DFT results

tetragonal silver indium diselenide, Hg substituting for In, 1 of 10 replaced by PET-MAD-S 1.6 (machine-learned potential) => substitution energy E_sub 1.60 eV
As4Ca2Ni3Ti [C222], Sb substituting for As (site 2 of 3), 1 of 12 replaced by BEEF-vdW => DOS near EF (about ±0.4 eV) 0.495 states/eV per atom
Mn3MoTi2 [P4/mmm] by PET-OMat-S (machine-learned potential) => elastic tensor component C44 63.03 GPa, polycrystalline Poisson's ratio ν (Hill average) 0.307, longitudinal acoustic velocity (polycrystalline average) 6.405 km s⁻¹, transverse sound velocity vt of the polycrystalline aggregate 3.382 km s⁻¹, elastic-constant Debye temperature TD 475.9 K
S5Sb8SeTe6 [Cm] by rev-vdW-DF2 => formation energy per atom -0.19 eV/atom
BaCa3Se4 [P4/mmm], (110) surface, 6.1 Å film by HSE06 => ionization energy 4.88 eV
FePt3 [P4/mmm] by r2SCAN => DOS near EF (about ±0.4 eV) 0.710 states/eV per atom, maximum spin magnetic moment on a single atom 3.626 μB; vs experiment: FePt3 (Pm-3m): ordered moment 3.3 μB (for Fe, neutron diffraction)
AsCrSe [Pca21], neutral As self-interstitial, vs. pure elements, 24 atoms/cell by r2SCAN => E_form 3.87 eV
GaIr4Sc5(110) surface [P4/mmm], 4.5 Å thin film by r2SCAN => surface energy 1.61 J/m²
AsRuSe [P21] by r2SCAN => cell length a 6.120 Å, b lattice parameter 6.089 Å, cell parameter along the c axis 6.200 Å, mass per unit volume 7.961 g/cm3, average nearest-neighbor distance 2.433 Å, angle between the a and c axes of the conventional cell 113.0 deg; vs experiment: AsRuSe (arsenopyrite type, P21/c): density 8.11 g/cm³ (298 K, X-ray density)
CaC12 [P6/mmm], sheet, 2 layers by LDA => vacuum work function 3.86 eV
Nb2Rh [I4/mcm] by PBEsol => DOS near EF (about ±0.2 eV) 0.806 states/eV per atom, GH 66.86 GPa, E_VRH 182.1 GPa, elastic tensor component C11 315.7 GPa, elastic tensor component C12 180.5 GPa, elastic tensor component C13 151.3 GPa
SnTaTi2 [P42/mmc], neutral Ti-site vacancy, 32 atoms per supercell by r2SCAN => DOS near EF (about ±0.4 eV) 1.224 states/eV per atom
Cu2MnRh5 [I4/mmm] by HSE06 => magnetic moment per atom 0.40 μB per atom
Ag8In2Mg(100) surface [C2/m], 21.5 Å thin film by LDA (remark: doubtful: it includes the strain energy of another functional's geometry) => surface energy 1.08 J/m²
CoIn5(100) surface [I4/mcm], 6.9 Å thin film by WC => vacuum work function 3.90 eV
Al4In2P5Sb [P3m1], neutral P on the In site (next to 4 P), vs. pure elements, 36 atoms/cell by PBEsol => E_form 2.03 eV
TiNi4P2 [P42/mnm], (001) surface, 7.0 Å film by PBEsol => calculated bandgap energy 0.00 eV
Mo3W5 [R32], neutral interstitial N, 32 atoms per supercell by HSE06 => DOS near EF (about ±0.4 eV) 0.387 states/eV per atom
Al12Ni [Im-3] by r2SCAN => cell volume per atom 15.9 Å³/atom
GaInN3Sc [P3m1], Zr substituting for Sc (site 2 of 2), 1 of 6 replaced by r²SCAN+D3(BJ) (remark: doubtful: it includes the strain energy of another functional's geometry) => substitution energy E_sub 1.12 eV
SnSi5N8 [Pm] by HSE06 => calculated width of the largest electronic gap close to EF 4.648 eV, calculated occupied-unoccupied gap 4.648 eV
Mo3Se8Ta [Imm2], Bi substituting for Mo (site 2 of 2), 1 of 6 replaced by r2SCAN => DOS near EF (about ±0.4 eV) 0.448 states/eV per atom
C14N2H6SeS [P1] by r²SCAN+rVV10 (remark: doubtful: it includes the strain energy of another functional's geometry) => formation energy per atom 0.05 eV/atom
TiNb2Mo3 [Amm2], (010) surface, 11.4 Å film by PET-MAD-S 1.6 (machine-learned potential) => surface energy 2.55 J/m²
Mo3Se4Te2 [Cm] by optB88-vdW (remark: doubtful: it includes the strain energy of another functional's geometry) => formation energy per atom -0.45 eV/atom
Cd7HgS7Se [Cm], neutral Cd self-interstitial, 32 atoms per supercell by HSE06 => calculated width of the largest electronic gap close to EF 0.838 eV, calculated occupied-unoccupied gap 0.838 eV
Ba2CaTe4Y [P2/m], neutral Ca on the Y site, 32 atoms per supercell by r²SCAN+SOC => DOS near EF (about ±0.4 eV) 0.275 states/eV per atom
AlInTe4Zn [I-4], Tl substituting for In, 1 of 8 replaced by r2SCAN => substitution energy E_sub 0.87 eV
Ga3AlP3Sb [R3m], (11-20) surface, 7.9 Å film by MACE-MPA-0 (machine-learned potential) => surface energy 0.55 J/m²
AlCuRh2(110) surface [Fm-3m], 4.2 Å thin film by r2SCAN => average nearest-neighbor distance 2.499 Å, separation of the film's two opposite outermost atomic planes 2.288 Å, smallest interatomic separation 2.478 Å
Cu4In5Sn3 [I-42m] by PBEsol => cell volume per atom 20.8 Å³/atom
Nb13Pd3 [Amm2] by WC => DOS near EF (about ±0.4 eV) 0.914 states/eV per atom